| compound | space group | method | formation energy [eV per atom] | experimental value |
|---|---|---|---|---|
| zinc-blende ZnS | F-43m | HSEsol | -0.98 | formation enthalpy = -206 kJ/mol (298 K, thermochemical tables) |
| cubic PbSe2 | Fd-3m | r2SCAN | -0.11 | - |
| Tm2Co3Ga9 | Cmcm | r2SCAN | -0.45 | - |
| Hf3GaO | Cmcm | PBEsol | -1.33 | - |
| tetragonal Mn5ZnGa4 | P4/mmm | r2SCAN | -0.20 | - |
| Cu(BrO3)2 | P21 | r2SCAN+U | -0.06 | - |
| rhombohedral Fe4Co8GaSi3 | R-3m | r2SCAN | -0.39 | - |
| Cu2ZnSnSe2S2 | Pmn21 | r2SCAN | -0.52 | - |
| tetragonal Ca3Pd2 | I4/mmm | r2SCAN+rVV10 | -0.53 | - |
| orthorhombic Mg2Cd3Se5 | Cmc2_1 | r2SCAN | -1.05 | - |
| Ni2FeO4 | Fd-3m | r2SCAN | -1.36 | - |
| tetragonal Ag2BeSiSe4 | I-4 | r2SCAN | -0.48 | - |
| monoclinic Pb5TeO8 | P2_1/c | HSE06 | -1.08 | - |
| 3R-CuInO2 | - | r2SCAN+U | -1.42 | - |
| tetragonal Sc3As2Te | I4/mmm | r2SCAN | -1.49 | - |
| rhombohedral MoB3 | R-3m | r2SCAN | -0.34 | - |